According to r2SCAN+rVV10, monoclinic silica (C2/m, No. 12) has a mean atomic volume of 18.1 Å³/atom. When it is measured, the volume is 18.37 Å³/atom (diffraction).

According to r2SCAN+rVV10, monoclinic LiBi2 (C2/m, No. 12) has a mean atomic volume of 29.1 Å³/atom.